Computed values

At the DFT-PBEsol level, zircon-type scandium orthovanadate (under an applied pressure of 4 GPa) shows a lowest Γ-point phonon frequency excluding acoustic modes (imaginary reported as negative) of 76.48 cm⁻¹.
At the DFT-PBEsol level, rhombohedral VGaO3 (space group R-3, rhombohedral) (at the lattice parameters of VAlO3) shows a magnetization M of 0.40 Bohr magnetons per atom.
At the DFT-r2SCAN level, trigonal RbAgPtF6 (space group P312, trigonal) (remark: doubtful) shows a CBM effective mass of 5.20 m_0.
At the DFT-r2SCAN level, monoclinic SrYO4 (space group Cm, monoclinic) shows a Hill-averaged shear modulus G_H of 26.30 GPa, a Young's modulus E in the Hill approximation of 71.72 GPa, a Hill-averaged Poisson ratio of 0.363, a longitudinal acoustic velocity (polycrystalline average) of 5.195 km/s, a polycrystalline transverse sound velocity of 2.407 km/s and a Debye temperature derived from elastic moduli of 329.8 K.
According to DFT-r2SCAN, orthorhombic Ba2SrS3 (space group Immm, orthorhombic) has a ΔE_f of -2.43 eV atom⁻¹.
At the DFT-HSE06 level, tetragonal LiZn2GaS4 (space group I-42m, tetragonal) shows a volume of 19.9 A^3/atom.
At the DFT-r2SCAN level, triclinic LiGaGeSeS3 (space group P1, triclinic) (remark: without LO-TO splitting) shows a highest Γ-point phonon frequency of 387 cm⁻¹.
At the DFT-r2SCAN level, YC2 (space group C2/m) shows a lattice constant a of 5.164 Å, a unit-cell edge length b of 5.081 Å, a length of lattice vector c of 6.136 Å, a crystal density of 4.734 g/cm³, an average nearest-neighbour interatomic distance of 1.688 Å and a β (conventional cell) of 100.2 degrees. As measured, YC2 (I4/mmm) has a density of 4.58 g/cm³ (X-ray density).
According to PET-MAD-S 1.6+D3(BJ) (machine-learned potential), trigonal TeAsI (space group P3m1, trigonal) (remark: without LO-TO splitting) has a highest Γ-point phonon frequency of 215 cm⁻¹.
At the GW (G₀W₀@HSE06) level, monoclinic CaSbO2Cl (space group P2_1/m, monoclinic) (ε_biax = +2% in the (001) plane, all other strains zero) shows a calculated band gap E_g of 5.47 eV.
According to DFT-PBEsol, orthorhombic NbW2Mo3 (space group Amm2, orthorhombic) has an incompressibility of 278 GPa.
At the SG4 level, orthorhombic K3H2F (space group Immm, orthorhombic) (under an applied pressure of 3 GPa) (remark: without LO-TO splitting) shows a highest Γ-point phonon frequency of 776 cm⁻¹.
According to DFT-r2SCAN, Sc3Zn2Ga (space group P-3m1) (-1.6% biaxial strain in the (0001) plane) (remark: without LO-TO splitting) has a highest Γ-point phonon frequency of 251 cm⁻¹.
According to PET-MAD-S 1.6 (machine-learned potential), chalcopyrite ZnSiSb2 has a ΔE_f of -0.03 eV atom⁻¹.
At the DFT-PBEsol level, tetragonal Ti2AlSn (space group I-4m2, tetragonal) shows an elastic modulus C13 of 47.62 GPa, an elastic modulus C33 of 241.1 GPa, an elastic modulus C44 of 62.77 GPa, a direction-averaged Drude plasma frequency of 3.548 eV, a free-carrier plasma energy in the ab plane of 3.622 eV and an intraband plasma frequency ω_p (E ∥ c) of 3.394 eV.
At the DFT (LDA) level, tetragonal TiIrRhIn (space group I-4m2, tetragonal) (ε_biax = +1% in the (001) plane, all other strains zero) shows a density of states N(E) averaged over approximately E_F ± 0.2 eV of 0.306 states/eV per atom, a ⟨v_F⟩ of 6.136 10⁵ m/s, an elastic strain energy of 4.234 meV/atom and an average in-plane stress (tensile positive) of 4.698 GPa.
According to WC, monoclinic La3SbBiAs (space group C2/c, monoclinic) has a volume of 32.6 A^3/atom.
According to rev-vdW-DF2, monoclinic HfZrGe2O8 (space group Cm, monoclinic) has a calculated band gap E_g of 3.75 eV.
At the DFT-PBEsol level, tetragonal barium molybdate(VI) (+0.8% uniaxial strain parallel to [100]) shows a volume of 16.4 A^3/atom. When unstrained BaMoO4 (I41/a) is measured, the volume is 16.67 Å³/atom (298 K, diffraction).
According to DFT-PBEsol, tetragonal MgTaNi2 (space group P4/mmm, tetragonal) has a volume of 14.6 A^3/atom.
According to PET-MAD-S 1.6 (machine-learned potential), rhombohedral GaAlNAs (space group R3m, rhombohedral) has a volume of 16.0 A^3/atom.
At the PET-OMat-S (machine-learned potential) level, rhombohedral Pb3Sn2SeTe4 (space group R-3m, rhombohedral) (biaxial ε_∥ = +1.6%, (11-20) plane) shows an elastic strain energy of 3.666 meV/atom and an average in-plane stress (tensile positive) of 1.052 GPa.
According to MGGAC, cubic cadmium monosulfide (space group F-43m, cubic) (+2% uniaxial strain parallel to [001]) has a calculated band gap E_g of 2.08 eV. When unstrained CdS (β, zincblende, F-43m) is measured, the band gap is 2.5 eV.
According to DFT-PBEsol, hexagonal VPtGa (space group P6_3/mmc, hexagonal) (remark: not the ground state; doubtful) has a lowest Γ-point phonon frequency excluding acoustic modes (imaginary reported as negative) of -49.99 cm⁻¹.
According to vdW-DF2, cubic double perovskite strontium aluminum niobate has a volume of 12.6 A^3/atom.
According to DFT-PBEsol, rhombohedral SrGaB2O6 (space group R-3, rhombohedral) has an incompressibility of 108 GPa.
At the MS-PBEl level, tetragonal CaCu2Si2N (space group I4/mmm, tetragonal) shows a ΔE_f of -0.39 eV atom⁻¹.
At the HSE03 level, Rh2Ni3 (space group Immm) (-0.5% biaxial strain in the (100) plane) shows a magnetization M of 1.06 Bohr magnetons per atom.
According to PET-MAD-S 1.6 (machine-learned potential), orthorhombic Nb (columbium) (space group Fddd, orthorhombic) (under an applied pressure of 6 GPa) has a volume of 17.6 A^3/atom. Experiment gives Nb (Im-3m) at ambient pressure a volume of 17.98 Å³/atom (diffraction).
At the optB88-vdW level, In3GaP4 (space group Amm2) shows a calculated band gap E_g of 0.50 eV. As measured, In0.75Ga0.25P (P63mc) has a band gap of 1.6 eV (nanostructure, 10 K, photoluminescence assigned to band-to-band emission).
According to HSEsol, tetragonal Li2O (dilithium oxide) (space group P4_2/mnm, tetragonal) (biaxial ε_∥ = +3%, (001) plane) has a calculated lowest direct bandgap of 4.611 eV.
At the N12 level, trigonal Ba3Se2Te (space group P-3m1, trigonal) (remark: without LO-TO splitting) shows a highest Γ-point phonon frequency of 145 cm⁻¹.